Calculated properties

Within PBE, ScAlSi$_{2}$O$_{7}$ (C2, #5) is found to have a volume of 10.7 Å3/atom.
WMo$_{3}$Se$_{4}$S$_{2}$Te$_{2}$ (Pm, #6) was studied in PBE+D3(BJ), where its volume equals 20.4 Å3/atom.
Within SevenNet-0 (machine-learned potential), SnSiO$_{4}$ (Cmmm, #65) is found to have a volume of 10.2 Å3/atom.
Sn$_{4}$GeCSi$_{10}$ (Pm, #6) was studied in PBE, where its volume equals 22.6 Å3/atom.
Within PBEsol, Hf$_{2}$ZrTi$_{5}$N$_{4}$ (Amm2, #38) is found to have a volume of 13.3 Å3/atom.
Within PBE+D3(BJ), YTaBr$_{8}$ (P2, #3) is found to have a volume of 32.5 Å3/atom.
MgCuO2 (I41/amd, No. 141) was studied in MACE-MPA-0 (machine-learned potential), where its volume equals 10.0 Å3/atom.
Within optB88-vdW, WMoP2I2 (Pmc21) is found to have a volume of 23.9 Å3/atom.
Within PET-MAD-S 1.6 (machine-learned potential), TaNb$_{3}$ (Fm$\bar{3}$m, #225) is found to have a volume of 18.2 Å3/atom.
Within r²SCAN, MgZnSn$_{2}$O$_{6}$ (R3, #146) is found to have a volume of 11.3 Å3/atom.
Within SevenNet-0 (machine-learned potential), PdNi (R-3m) is found to have a volume of 13.4 Å3/atom.
CdZn$_{4}$S$_{3}$Te$_{2}$ (R3m, #160) was studied in PBE, where its volume equals 25.0 Å3/atom.
Within MACE-MPA-0 (machine-learned potential), TiWO$_{4}$ (Pc, #7) is found to have a volume of 10.8 Å3/atom.
Cd$_{2}$SeTe (P3m1, #156) was studied in LDA, where its volume equals 30.5 Å3/atom.
In$_{6}$AlGaP$_{8}$ (P1, #1) was studied in PET-MAD-S 1.6 (machine-learned potential), where its volume equals 24.3 Å3/atom.
Within LDA, Cu7Au2Zn3 (P321) is found to have a volume of 12.4 Å3/atom.
ZrPI (P3m1, #156) was studied in PBE+D3(BJ), where its volume equals 26.3 Å3/atom.
Cu (Fm-3m) was studied in PBEsol, where its volume equals 11.4 Å3/atom. Measurements on it find a volume of 11.81 Å³/atom (diffraction).
AlAg (P4/mmm, #123) was studied in PBE+D3(BJ), where its volume equals 16.2 Å3/atom. As measured, AlAg (R-3m) has a volume of 17.18 Å³/atom (diffraction).
Within LDA, Li$_{2}$BiNbO$_{6}$ (R$\bar{3}$, #148) is found to have a volume of 10.9 Å3/atom.
Within PET-OMAD-S (machine-learned potential), marcasite-type CuSe$_{2}$ is found to have a volume of 18.8 Å3/atom. Measurements on it find a volume of 20.40 Å³/atom (diffraction).
Within PET-OMat-S (machine-learned potential), RbMnTe$_{2}$ (I$\bar{4}$m2, #119) is found to have a volume of 35.3 Å3/atom.
Within PET-OMAD-S (machine-learned potential), Pt$_{3}$Au$_{2}$Ag (Amm2, #38) is found to have a volume of 15.9 Å3/atom.
Within PET-OMat-S (machine-learned potential), TiTaGe$_{2}$ (Amm2, #38) (remark: doubtful) is found to have a volume of 16.7 Å3/atom.
Within PBE, Mg$_{3}$Zn$_{2}$O$_{5}$ (C2/m, #12) is found to have a volume of 9.8 Å3/atom.
Te$_{2}$Se (P1, #1) was studied in LDA, where its volume equals 27.8 Å3/atom.
Within PBE+D3(BJ), Sb$_{4}$S$_{3}$Se$_{3}$ (Pm, #6) is found to have a volume of 25.1 Å3/atom.
NaYAgIn (P4mm) was studied in PET-OMat-S (machine-learned potential), where its volume equals 25.5 Å3/atom.
As3PNb4O16 (P1) was studied in SevenNet-0 (machine-learned potential), where its volume equals 14.1 Å3/atom.
Within PBEsol, NiMg (Pm$\bar{3}$m, #221) is found to have a volume of 13.6 Å3/atom.
Within PBE, CuAl2-type AgIn$_{2}$ is found to have a volume of 23.4 Å3/atom. Experimentally, it has a volume of 22.17 Å³/atom (diffraction).
InGa$_{2}$As$_{3}$ (I$\bar{4}$m2, #119) was studied in rVV10, where its volume equals 26.0 Å3/atom.